crystal; space group; system; method; remark; result; measured
ScRhSi; Pnma; (001) surface; r²SCAN+rVV10; -; γ_surf 2.23 J/m2; -
Hg16Cd15ReO16Se16; P1, no. 1; -; r²SCAN; -; bulk modulus B_0 51 GPa; -
CuScSnS3; Pnma, no. 62; -; r²SCAN+rVV10; -; net magnetic moment μ 0.00 μ_B/atom; -
HoPd2Al3 (0001); P6/mmm, no. 191; slab: large; BEEF-vdW, on RPBE's structures; -; E_ads of CO (BEEF-vdW) -1.13 eV; -
Mg3MoN4; Pmn21, no. 31; -; TASK; -; calculated E_g^dir − E_g (TASK) 0.06 eV; -
HfZn2Al; P4/mmm, no. 123; -; RPA on RPBE's orbitals, for r²SCAN's lowest face; -; RPA surface energy 1.87 J/m2; -
Zn2SeS; I-42d, no. 122; -; r²SCAN; -; "crystal density 4.76 g cm⁻³; ΔE vs. competing phases 6 meV per atom; cohesive energy per atom 3.01 eV/atom"; -
pyrochlore Gd2Hf2O7; -; -; an estimate of Ce³⁺'s light (PBEsol ΔSCF and a learned potential's force constants); -; "estimated Stokes shift of the Ce³⁺ emission 0.16 eV; estimated PL linewidth of each Ce(III) doublet component at room temperature 164 meV"; -
W2N3 (111); Cm, no. 8; -; r²SCAN; -; γ_surf 2.31 J/m2; -
Sr2CuF6; Cmce, no. 64; start: r²SCAN; spin-polarised G0W0 from r²SCAN (with r²SCAN+U's spin-orbit coupling added); -; "r2SCAN+G0W0 band gap with SOC 6.69 eV; conduction band edge spin splitting (r2SCAN+G0W0 with SOC) 1.58 eV; spin-orbit-corrected offset of the lowest empty d level above E_C in single-shot GW starting from r2SCAN 0.00 eV"; -
bulk Janus 2H-MoSeS (10-15); -; -; r²SCAN+rVV10; may be polar; γ_surf 1.14 J/m2; -
Sm2MnTiO6; P21/c, no. 14; -; r²SCAN+U; 4f moments left out; net magnetic moment μ 0.00 μ_B/atom; -
theta-TaN; -; -; r²SCAN; -; E_f -1.33 eV/atom; TaN (phase not stated): formation enthalpy = -58.2 kcal/mol, or -1.26 eV/atom (298 K)
Fe5Ni (110); Cmmm, no. 65; -; r²SCAN+rVV10; -; γ_surf 2.93 J/m2; -
In2SnO5; Pnma; interstitial Cl; r²SCAN, against HSE06's band edges; -; "E_C − E_D 1.21 eV; depth ΔE of the deepest defect level from the closer of E_c and E_v 1.21 eV; acceptor ionisation energy (E_A − E_V) 1.30 eV"; -
alpha-TeO2; -; wavelength: 589; HSE; -; "index of refraction at λ = 589 nm (HSE06) 2.22; birefringence Δn (λ = 589 nm, HSE06 bands) 0.105"; -
Cu3Ta14S24; P1, no. 1; -; r²SCAN+rVV10; -; atomic volume 17.7 Å³ per atom; -
Zr2HgIn3 (131); Cmmm, no. 65; -; r²SCAN; -; workfunction 4.20 eV; -
AuRuTe4; P2/m; (100) surface; r²SCAN; -; γ_surf 0.39 J/m2; -
GeSCl2; Pnna, no. 52; -; an optimally tuned hybrid with spin-orbit coupling; -; calculated bandgap 5.86 eV; -
TaCuGe2; P4/nmm, no. 129; -; r²SCAN+rVV10; -; "elongation of the equilibrium crystal shape 1.04; flatness of the equilibrium crystal habit 1; Wulff area ratio A_{hkl}/A_total for the dominant form 32 %; area-weighted mean surface energy from the Wulff construction 1.794 J/m2; 5 nm particle formation energy 0.024 eV/atom; sphericity of the Wulff shape 0.96"; -
Y2PdZn; Amm2, no. 38; -; r²SCAN; -; bulk modulus B_0 74 GPa; -
Mn2Fe3; C2/c, no. 15; -; r²SCAN; -; E_f 0.17 eV/atom; -
Sc3Ga5O12; Cm, no. 8; Va_Ga (q = 0) defect, gallium chemical potential at its upper limit; r²SCAN; -; formation energy 9.18 eV; -